DFT results

formula  space group  system  lab value  functional  remark  result
Ba2OTe  P4/nmm  -  volume 31.49 Å³/atom (200 K, diffraction)  PBEsol+D3(BJ)  -  volume per atom 30.1 Å3/atom
NiLiNaRbO2  I-4m2  -  -  HSE06  doubtful: the run may have ended in a false, metastable or unconverged electronic or spin state  calculated electronic band gap 0.00 eV
La2NiPdZn  Imm2  -  -  HSE06  -  volume per atom 21.9 Å3/atom
PdCsC2N2Br  I4/mmm  at p = 2 GPa  -  r2SCAN  -  calculated electronic band gap 0.87 eV
Bi2Ti2Sr2OF2  I4/mmm  -  -  PBEsol  -  density of states N(E) averaged over approximately EF ± 0.2 eV 0.381 states/eV per atom
C13H12N2O2  P-1  (001) plane strained biaxially by +2.4%  -  GW (G₀W₀@r2SCAN)  -  calculated minimum vertical band gap 5.347 eV
GaIrCr  P3m1  -  -  LDA  doubtful: it includes the strain energy of another functional's geometry  ΔHf -0.06 eV per atom
ZnLuAlSe4  I-4  -  -  PBEsol  -  bulk modulus 23 GPa